When Ta2W3N5 (Cm) (biaxial ε∥ = -1.5%, (010) plane) is calculated with r²SCAN, the lattice constant a is 12.39 Å, the lattice constant b is 2.925 Å, the lattice constant c is 5.700 Å, the density is 15.91 g/cm³, the mean distance to the nearest neighbour is 2.171 Å and the shortest distance from Ta to its first shell of neighbours is 2.163 Å.

When SnGe3 (P-3m1) (biaxial ε∥ = +3%, (0001) plane) is calculated with PBEsol, the lattice constant a is 4.288 Å, the lattice constant c is 13.54 Å, the density is 5.183 g/cm³, the mean distance to the nearest neighbour is 2.521 Å, the shortest distance from Ge to its first shell of neighbours is 2.464 Å and the longest distance from Ge to its first shell of neighbours is 2.637 Å.

When Ge2Si5C5 (Cm) is calculated with r2SCAN+D3(BJ), the lattice constant a is 14.96 Å, the lattice constant b is 2.967 Å, the lattice constant c is 9.974 Å, the density is 3.151 g/cm³, the mean distance to the nearest neighbour is 1.829 Å and the β of the conventional cell is 124.6 °.

Measurements on Hf3Ni2Si3 (Cmcm) find a = 3.831, b = 9.862, c = 13.003 Å (diffraction, on the paper's own axes). Measurements on unstrained Hf3Ni2Si3 (orthorhombic, Cmcm) find a density of 9.97 g/cm³ (X-ray density, X-ray diffraction). When Hf3Ni2Si3 (Cmcm) (biaxial ε∥ = +1.2%, (100) plane) is calculated with PBEsol, the lattice constant a is 3.773 Å, the lattice constant b is 9.850 Å, the lattice constant c is 12.96 Å, the density is 10.16 g/cm³, the mean distance to the nearest neighbour is 2.441 Å and the shortest distance from Hf to its first shell of neighbours is 2.692 Å.

Experimentally, unstrained K2SiF6 (J1_1 (K2PtCl6 type), Fm-3m) has a = 8.19 Å (diffraction). Experimentally, unstrained K2SiF6 (cubic, Fm-3m) has a density of 2.665 g/cm³ (290 K). When KSF (Fm-3m) (biaxial ε∥ = -0.5%, (111) plane) is calculated with LDA, the lattice constant a is 7.772 Å, the density is 3.116 g/cm³, the mean distance to the nearest neighbour is 1.930 Å, the shortest distance from K to its first shell of neighbours is 2.751 Å, the longest distance from K to its first shell of neighbours is 2.767 Å and the strain normal to the (111) plane is 0.443 %.

We ran PBE+D3(BJ) on WMoS4 (P-6m2) (biaxial ε∥ = +1.5%, (0001) plane) and found that its lattice constant a is 3.199 Å, its lattice constant c is 12.06 Å, its density is 6.341 g/cm³, its mean distance to the nearest neighbour is 2.414 Å, its shortest distance from W to its first shell of neighbours is 2.417 Å and its longest distance from W to its first shell of neighbours is 2.417 Å.

We ran PBE on In2Ga2PSbAs2 (C2) (under 6 GPa) and found that its lattice constant a is 12.90 Å, its lattice constant b is 5.859 Å, its lattice constant c is 5.862 Å, its density is 5.620 g/cm³, its mean distance to the nearest neighbour is 2.434 Å and its shortest distance from Sb to its first shell of neighbours is 2.585 Å.

When Pd2TeSeS2 (Pc) (+1.2% uniaxial strain along [001]) is calculated with r²SCAN, the lattice constant a is 5.705 Å, the lattice constant b is 5.846 Å, the density is 5.726 g/cm³, the mean distance to the nearest neighbour is 2.336 Å, the shortest distance from S to its first shell of neighbours is 2.263 Å and the longest distance from S to its first shell of neighbours is 2.428 Å.